We ran DFT (r2SCAN) on Li7Sn2 (Cmmm) and found that its enthalpy of formation is -0.41 eV/atom. Experimentally, it has a formation enthalpy of -360.9 kJ/mol (powder, calorimetry). We ran DFT (PBE) on the neutral point defect V(Pd) in Li2PdAl (F-43m, cubic) (32-atom host supercell, chemical potentials taken from the elemental phases) and found that its defect formation enthalpy ΔHf is 2.27 eV.